Task: estimate the DFT (LDA) result for MgHfO3 in I4/mcm (remark: doubtful).
Answer: orientationally averaged effective hole mass (harmonic average) 0.828 m₀

Q: What does HSE06@PBE give for elpasolite Cs2KInF6?
A: The theoretical min. direct gap is 7.693 eV.

Task: estimate the DFT-PBE result for ordered AlAs0.5Sb0.5 in R3m (-1% biaxial strain in the (11-20) plane).
Answer: atomic volume 26.4 Å3/atom

Task: estimate the DFT-HSE06 result for MnTe in I-4m2 (at 6 GPa).
Answer: maximum local spin moment 4.298 Bohr magnetons
In the lab, MnTe (NiAs type, P63/mmc) at ambient pressure shows an ordered moment of 5 μB (for Mn).

Task: estimate the DFT-PBE result for CaMgSi in Pnma (+0.8% uniaxial strain along [001]).
Answer: min. optical phonon freq. at Γ (imag. as negative) 119.3 cm-1

Task: estimate the DFT-HSE06 result for Y3Sc4N7 in C2/m (C2/m order with 48% unlike pairs).
Answer: theoretical energy band gap 1.00 eV

Q: What does HSE06@PBE give for MgZn2Te3 in Imm2?
A: The theoretical min. direct gap is 2.613 eV.

Task: estimate the DFT-PBE result for BaSi6N8 in Imm2 (-0.5% biaxial strain in the (100) plane).
Answer: atomic volume 12.1 Å3/atom

Q: What does DFT-r2SCAN give for ordered Mg0.4Zn0.6O in Imm2 (+1% biaxial strain in the (001) plane, other dimensions held)?
A: The theoretical min. direct gap is 1.906 eV.
In the lab, Mg0.4Zn0.6O (alloy, wurtzite, P63mc) shows an optical gap of 4.35 eV (film, 298 K, direct-gap plot, excitonic edge, barrier layer, optical transmittance).

Q: What does PBE+D3(BJ) give for ordered In0.5Ga0.5Se in P-6m2?
A: The atomic volume is 26.8 Å3/atom.

Task: estimate the AM05 result for ordered Ba0.5Ca0.5F2 in R-3m (+2% biaxial strain in the (0001) plane, other dimensions held).
Answer: theoretical energy band gap 6.34 eV

Task: estimate the GFN1-xTB (tight binding) result for In2AlGaN4 in Cm (+1% biaxial strain in the (100) plane).
Answer: atomic volume 15.0 Å3/atom

Task: estimate the r²SCAN+rVV10 result for 1T-TaSe2 (-3% biaxial strain in the (0001) plane, other dimensions held).
Answer: min. optical phonon freq. at Γ (imag. as negative) 160.8 cm-1

Q: What does DFT (LDA) give for Hf5CN4 in R-3m (-0.75% biaxial strain in the (0001) plane)?
A: The unit-cell parameter a is 3.155 Å, the cell length c is 39.03 Å, the ρ is 14.22 g/cc, the nearest-neighbor distance averaged over all atoms is 2.230 Å, the minimum first-shell distance around C is 2.236 Å and the maximum first-shell bond length around carbon is 2.236 Å.

Task: estimate the DFT-HSE06 result for Sr3SeTe2 in P-6m2 (on the lattice of Ca3SeTe2).
Answer: theoretical min. direct gap 3.085 eV

Q: What does HSEsol give for Li2FeTe2 in P-4m2 (remark: not the ground state)?
A: The net magnetization is 0.80 μB per atom.

Task: estimate the DFT-r2SCAN result for ordered Ta0.5Nb0.5Ga3 in P4/mmm (-1.5% biaxial strain in the (001) plane).
Answer: lattice strain Δd/d0 of the (001) planes 0.665 %

Q: What does DFT-PBE give for rutile GeO2 (+1% biaxial strain in the (001) plane)?
A: The min. optical phonon freq. at Γ (imag. as negative) is 154.6 cm-1.

Task: estimate the PET-OMat-S (machine-learned potential) result for TiMo in Cmmm (-0.5% biaxial strain in the (001) plane).
Answer: atomic volume 15.9 Å3/atom

Q: What does DFT-PBE give for cubic HfO2?
A: The theoretical energy band gap is 3.80 eV.
Experimentally, HfO2 (monoclinic, P21/c) has a band gap of 5.7 eV.

Q: What does MACE-MPA-0 (machine-learned potential) give for NbW3 in Cmmm (+1.5% biaxial strain in the (001) plane)?
A: The atomic volume is 16.8 Å3/atom.

Q: What does r²SCAN+rVV10 give for VNbCN in R3m?
A: The electronic DOS in a window of about ±0.2 eV centered on the Fermi energy is 0.419 states/eV per atom and the mean magnitude of the group velocity on the Fermi surface is 4.596 10⁵ m/s.

Task: estimate the DFT-PBEsol result for beta-AgBiSe2 (+3.6% uniaxial strain along [11-20]) (remark: without LO-TO splitting).
Answer: highest Γ-point phonon frequency 154 cm-1

Task: estimate the DFT-PBE result for ZrSiO4 in Cmmm (remark: without LO-TO splitting).
Answer: highest Γ-point phonon frequency 813 cm-1
Experimentally, ZrSiO4 (zircon, tetragonal, I41/amd) has a highest zone-centre phonon of 1008 cm⁻¹ (Raman spectroscopy).

Q: What does PET-OMat-S (machine-learned potential) give for BiCu in P63/mmc?
A: The formation energy from the elements is 0.13 eV per atom.

Task: estimate the PET-OMAD-S (machine-learned potential) result for cubic LaAlO3 in Pm-3m (-1.5% biaxial strain in the (001) plane).
Answer: atomic volume 10.7 Å3/atom
In experiments on unstrained LaAlO3 (Pm-3m), the volume is 11.11 Å³/atom (diffraction).

Q: What does DFT-PBEsol give for K2CuGaCl6 in Fm-3m?
A: The min. optical phonon freq. at Γ (imag. as negative) is -44.99 cm-1.

Q: What does GFN1-xTB (tight binding) give for Al4P3As in R3m?
A: The atomic volume is 21.5 Å3/atom.

Task: estimate the DFT-PBEsol result for AlGaN2 in P4/mmm (+1% uniaxial strain along [110]).
Answer: atomic volume 8.9 Å3/atom

Task: estimate the DFT-PBEsol result for Pd2RuNiGe2 in P-6m2.
Answer: ρ 10.49 g/cc, nearest-neighbor distance averaged over all atoms 2.488 Å, unit-cell parameter a 4.175 Å, cell length c 5.430 Å and mean bond length between the Ru site and its 3 nearest neighbours 2.411 Å

Task: estimate the PET-OMat-S+D3(BJ) (machine-learned potential) result for ordered Zn0.5Hg0.5I2 in P-4m2.
Answer: C44 8.31 GPa

Task: estimate the revPBE result for Ti6BSi2 in P-62m (remark: doubtful: it includes the strain energy of another functional's geometry).
Answer: formation energy from the elements -0.65 eV per atom